Calculated properties

löllingite (iron diarsenide) by RPBE => atomic volume 15.7 Å³/atom; vs experimental value: volume 15.23 Å³/atom (diffraction)
CuAu-ordered Ga₀.₅Al₀.₅As (P4̄m2), +2% uniaxial strain along [001] by PET-OMat-S (machine-learned potential) => frequency of the lowest Γ-point optical mode (negative values denote imaginary frequencies) 87.29 1/cm
D022 TaAl3 (I4/mmm), +1% uniaxial strain along [110] by EAM (force field) (remark: without LO-TO splitting) => highest optical phonon frequency at Γ 276 1/cm
cesium tin(IV) iodide double perovskite, +1% biaxial strain in the (110) plane by r2SCAN+D3(BJ)-ATM => elastic strain energy 0.668 meV/atom, average in-plane stress (σ_xx + σ_yy)/2 (tensile > 0) 0.238 GPa